Computed values

- Cd5ZnS5Se [P2, no. 3], +3% [001] uniaxial strain: r²SCAN CBM effective mass 0.15 m_0
- AlPO4 [I-4, no. 82]: PBE+D3(BJ)-ATM volume per atom 15.1 Å^3/atom; vs experiment: AlPO4 (P3121): volume 12.86 Å³/atom (diffraction)
- ScBN2 [P4/mmm, no. 123]: PBEsol (remark: doubtful) electronic density of states near the Fermi level (within about 0.2 eV) 0.169 states/eV per atom
- rock-salt InN [Fm-3m]: PBEsol enthalpy of formation 0.16 eV per atom; vs experiment: InN (P63mc): formation enthalpy -4.2 kcal/mol (298 K)
- GdTi2F11 [Ibam, no. 72]: PBE+U enthalpy of formation -3.85 eV per atom
- L12 Ni3Mn [Pm-3m, no. 221]: r²SCAN bulk elastic modulus 189 GPa
- Ag2Ni3Sn2 [Cm, no. 8], (010) in-plane biaxial strain of -3%: MACE-MPA-0 (machine-learned potential) strain energy 10.98 meV atom⁻¹, ⟨σ_∥⟩ (tension positive) -3.633 GPa
- C54 TiSi2 [Fddd], at 6 GPa: r²SCAN largest Si–ligand distance in the first coordination shell 2.752 Å, volume change -3.707 %